First-principles data

cubic aluminium nitride (F$\bar{4}$3m, No. 216) by PET-OMAD-S (machine-learned potential) -> bulk elastic modulus 194 GPa [lab value: AlN (P63mc): bulk modulus 200 GPa (polycrystal, ultrasonic)]
rock-salt NaBr (Fm-3m) by DFT (PBEsol) -> mass density 3.303 g/cm3, average nearest-neighbor distance 2.957 Å, a 5.915 Å, average Br-site bond length (6 nearest neighbors) 2.957 Å [lab value: density 3.2 g/cm³ (single crystal, 293 K), a = 5.973 Å (rock salt)]
rocksalt magnesium monosulfide (Fm$\bar{3}$m, No. 225) by DFT (PBE) -> Voigt-Reuss-Hill Poisson ratio ν$_{VRH}$ 0.216, v$_L$ (polycrystal) 7.402 km/s, transverse sound velocity v$_t$ of the polycrystalline aggregate 4.455 km/s, elastic-constant Debye temperature T$_D$ 561.2 K
alpha-dilithium oxide by revPBE -> calculated minimum direct band gap 4.822 eV